formula & symmetry & system & theory & remark & result & experiment \\
\hline
δ-tungsten mononitride & - & - & PBE & - & elastic modulus C13 262.9 GPa; elastic modulus C33 693.4 GPa; elastic modulus C44 108.6 GPa; ν_H 0.311; longitudinal sound velocity v_l (polycrystalline) 6.134 km s⁻¹; transverse sound velocity v_t of the polycrystalline aggregate 3.212 km s⁻¹ & - \\
ordered Zr0.5Hf0.5N & P4/mmm & cell parameters taken from ZrTiN2 & PBE & - & elastic modulus C13 148.4 GPa; elastic modulus C33 803.9 GPa; elastic modulus C44 127.0 GPa; ν_H 0.277; longitudinal sound velocity v_l (polycrystalline) 7.353 km s⁻¹; transverse sound velocity v_t of the polycrystalline aggregate 4.084 km s⁻¹ & - \\
GeSb2O6 & P-31m & - & PBEsol & - & elastic modulus C13 64.07 GPa; elastic modulus C33 112.9 GPa; elastic modulus C44 39.75 GPa; ν_H 0.307; longitudinal sound velocity v_l (polycrystalline) 5.541 km s⁻¹; transverse sound velocity v_t of the polycrystalline aggregate 2.924 km s⁻¹ & - \\
Pb2MgSeTe2 & P-3m1 & - & PBE & - & elastic modulus C13 32.11 GPa; elastic modulus C33 67.66 GPa; elastic modulus C44 29.83 GPa; ν_H 0.276; longitudinal sound velocity v_l (polycrystalline) 3.268 km s⁻¹; transverse sound velocity v_t of the polycrystalline aggregate 1.818 km s⁻¹ & - \\
ReSSe & R3m & - & optB88-vdW & - & elastic modulus C13 32.04 GPa; elastic modulus C33 54.33 GPa; elastic modulus C44 12.71 GPa; ν_H 0.295 & - \\
ZnTlScO4 & R3m & - & PBE & - & elastic modulus C13 83.91 GPa; elastic modulus C33 190.5 GPa; elastic modulus C44 42.09 GPa; ν_H 0.351; longitudinal sound velocity v_l (polycrystalline) 5.335 km s⁻¹; transverse sound velocity v_t of the polycrystalline aggregate 2.554 km s⁻¹ & - \\
RhNiAl2 & P4/mmm & - & PBE & - & elastic modulus C13 149.3 GPa; elastic modulus C33 225.5 GPa; elastic modulus C44 112.5 GPa & - \\
WCrSe4 & P-6m2 & - & rev-vdW-DF2 & - & elastic modulus C13 11.90 GPa; elastic modulus C33 48.23 GPa; elastic modulus C44 16.79 GPa & - \\
Ag2BaMgP2O8 & P-3m1 & - & PBEsol & - & elastic modulus C13 65.34 GPa; elastic modulus C33 136.1 GPa; elastic modulus C44 28.94 GPa; ν_H 0.343; longitudinal sound velocity v_l (polycrystalline) 5.182 km s⁻¹; transverse sound velocity v_t of the polycrystalline aggregate 2.534 km s⁻¹ & - \\
Ge3SSeTe & P3m1 & - & PBEsol & - & elastic modulus C13 29.52 GPa; elastic modulus C33 56.79 GPa; elastic modulus C44 33.96 GPa; ν_H 0.250; longitudinal sound velocity v_l (polycrystalline) 3.930 km s⁻¹; transverse sound velocity v_t of the polycrystalline aggregate 2.270 km s⁻¹ & - \\
ScTiN2 & P4/mmm & - & LDA & - & elastic modulus C13 122.3 GPa; elastic modulus C33 567.3 GPa; elastic modulus C44 191.5 GPa; ν_H 0.203; longitudinal sound velocity v_l (polycrystalline) 10.30 km s⁻¹; transverse sound velocity v_t of the polycrystalline aggregate 6.285 km s⁻¹ & - \\
ordered Ta0.5Nb0.5C & P4/mmm & - & PBE & - & elastic modulus C13 129.4 GPa; elastic modulus C33 683.4 GPa; elastic modulus C44 172.4 GPa & - \\
ZnSnO3 (zinc metastannate) & R32 & - & r2SCAN & - & elastic modulus C13 114.6 GPa; elastic modulus C33 268.8 GPa; elastic modulus C44 57.85 GPa; ν_H 0.347; longitudinal sound velocity v_l (polycrystalline) 6.204 km s⁻¹; transverse sound velocity v_t of the polycrystalline aggregate 3.002 km s⁻¹ & - \\
rutile SnO2 & P42/mnm & - & PBE & - & elastic modulus C13 127.3 GPa; elastic modulus C33 374.7 GPa; elastic modulus C44 84.36 GPa; ν_H 0.289; longitudinal sound velocity v_l (polycrystalline) 6.546 km s⁻¹; transverse sound velocity v_t of the polycrystalline aggregate 3.565 km s⁻¹ & C13 = 155.5 GPa (single crystal), C33 = 449 GPa (single crystal, ultrasonic pulse superposition), C44 = 103 GPa (single crystal, ultrasonic pulse superposition), Poisson's ratio = 0.29 (single crystal, Voigt-Reuss-Hill average of ultrasonic elastic constants), longitudinal speed of sound = 7.05 km/s, transverse speed of sound = 3.818 km/s (rutile, 298 K, Hill average from single-crystal constants, ultrasonic pulse) \\
Ga3PAs2 & P3m1 & - & PBE & - & elastic modulus C13 29.07 GPa; elastic modulus C33 140.7 GPa; elastic modulus C44 39.09 GPa; ν_H 0.227; empirical-model Hv 6.643 GPa; longitudinal sound velocity v_l (polycrystalline) 5.125 km s⁻¹ & - \\
NbTiN2 & P4/mmm & cell parameters taken from HfTiN2 & r2SCAN & - & elastic modulus C13 114.8 GPa; elastic modulus C33 524.6 GPa; elastic modulus C44 124.8 GPa; ν_H 0.252; longitudinal sound velocity v_l (polycrystalline) 8.261 km s⁻¹; transverse sound velocity v_t of the polycrystalline aggregate 4.756 km s⁻¹ & - \\
ordered AlP0.6As0.4 & I-4m2 & - & LDA & - & elastic modulus C13 61.54 GPa; elastic modulus C33 124.2 GPa; elastic modulus C44 60.15 GPa; ν_H 0.263; empirical-model Hv 7.046 GPa; longitudinal sound velocity v_l (polycrystalline) 6.952 km s⁻¹ & - \\
ScYBiAlO6 & R3 & - & PBE & - & elastic modulus C13 91.29 GPa; elastic modulus C33 184.6 GPa; elastic modulus C44 60.46 GPa; ν_H 0.312; longitudinal sound velocity v_l (polycrystalline) 6.141 km s⁻¹; transverse sound velocity v_t of the polycrystalline aggregate 3.207 km s⁻¹ & - \\
anti-NiAs-type niobium nitride & - & - & r2SCAN & - & elastic modulus C13 164.3 GPa; elastic modulus C33 783.8 GPa; elastic modulus C44 261.3 GPa; ν_H 0.269; longitudinal sound velocity v_l (polycrystalline) 8.250 km s⁻¹; transverse sound velocity v_t of the polycrystalline aggregate 4.635 km s⁻¹ & NbN (hexagonal epsilon-NbN, P63/mmc): Poisson's ratio = 0.272 (ceramic, 300 K, ultrasonic interferometry), longitudinal speed of sound = 8.77 km/s (ceramic, 300 K, ultrasonic interferometry), transverse speed of sound = 4.91 km/s (ceramic, 300 K, ultrasonic interferometry) \\
Ba2FeTaO6 (barium iron tantalate) & P4/mmm & - & LDA & - & elastic modulus C13 98.27 GPa; elastic modulus C33 146.8 GPa; elastic modulus C44 110.0 GPa; largest atomic spin magnetic moment 2.728 Bohr magnetons & - \\
Ba3GeSe4 & P4/mmm & - & PBEsol & - & elastic modulus C13 13.16 GPa; elastic modulus C33 99.20 GPa; elastic modulus C44 13.54 GPa; ν_H 0.271; longitudinal sound velocity v_l (polycrystalline) 3.783 km s⁻¹; transverse sound velocity v_t of the polycrystalline aggregate 2.121 km s⁻¹ & - \\
WRh & P4/mmm & - & PBE & - & elastic modulus C13 192.2 GPa; elastic modulus C33 493.1 GPa; elastic modulus C44 189.0 GPa; ν_H 0.275; longitudinal sound velocity v_l (polycrystalline) 5.621 km s⁻¹; transverse sound velocity v_t of the polycrystalline aggregate 3.133 km s⁻¹ & - \\
In2SeS & P-6m2 & - & PBE+D3(BJ) & - & elastic modulus C13 12.48 GPa; elastic modulus C33 36.40 GPa; elastic modulus C44 10.76 GPa & - \\
KLaSTe & R3m & - & PBE & - & elastic modulus C13 16.94 GPa; elastic modulus C33 44.60 GPa; elastic modulus C44 16.82 GPa & - \\
CrMoN2 & P-3m1 & - & PBE & doubtful & elastic modulus C13 208.4 GPa; elastic modulus C33 778.6 GPa; elastic modulus C44 256.2 GPa; ν_H 0.228; longitudinal sound velocity v_l (polycrystalline) 9.034 km s⁻¹; transverse sound velocity v_t of the polycrystalline aggregate 5.360 km s⁻¹ & - \\
ordered Cs0.5Na0.5Cl & R-3m & - & PBE & - & elastic modulus C13 11.91 GPa; elastic modulus C33 30.59 GPa; elastic modulus C44 10.76 GPa & - \\
ordered AlTe0.5Se0.5 & R3m & - & r2SCAN+D3(BJ) & - & elastic modulus C13 8.34 GPa; elastic modulus C33 29.17 GPa; elastic modulus C44 8.08 GPa; ν_H 0.240 & - \\
AgAuSc2O4 & P-6m2 & - & PBEsol & - & elastic modulus C13 104.1 GPa; elastic modulus C33 369.0 GPa; elastic modulus C44 15.39 GPa & - \\
ordered Sr0.5Ca0.5S & P4/mmm & - & PBEsol+D3 & - & elastic modulus C13 18.42 GPa; elastic modulus C33 137.2 GPa; elastic modulus C44 28.56 GPa; ν_H 0.229; longitudinal sound velocity v_l (polycrystalline) 5.776 km s⁻¹; transverse sound velocity v_t of the polycrystalline aggregate 3.424 km s⁻¹ & - \\
CNb2 & P-3m1 & - & PBEsol & - & elastic modulus C13 129.3 GPa; elastic modulus C33 429.3 GPa; elastic modulus C44 33.38 GPa; unscreened plasma energy averaged over polarisation directions 3.208 eV; unscreened plasma energy in the basal plane 3.208 eV; direction-averaged ρλ 18.96 10⁻¹⁶ Ω m² & - \\
HfNbN2 & P-6m2 & - & PBEsol & - & elastic modulus C13 161.2 GPa; elastic modulus C33 609.9 GPa; elastic modulus C44 151.1 GPa; ν_H 0.257; longitudinal sound velocity v_l (polycrystalline) 6.901 km s⁻¹; transverse sound velocity v_t of the polycrystalline aggregate 3.946 km s⁻¹ & - \\
CaAl2ZrO6 & P4/mmm & - & PBEsol & - & elastic modulus C13 112.9 GPa; elastic modulus C33 384.9 GPa; elastic modulus C44 138.8 GPa; ν_H 0.224; longitudinal sound velocity v_l (polycrystalline) 9.063 km s⁻¹; transverse sound velocity v_t of the polycrystalline aggregate 5.402 km s⁻¹ & - \\